Computed values

When AlGaIn2N6Sc2 [Pm] is calculated with GGA-PBE, the calculated band gap is 1.58 eV. When FeGe2 [Fmmm] ((001) in-plane biaxial strain of -2%) is calculated with GGA-PBEsol, the calculated band gap is 0.00 eV. Experimentally, unstrained FeGe2 (I4/mcm) has a band gap of 0 eV (metallic, no gap).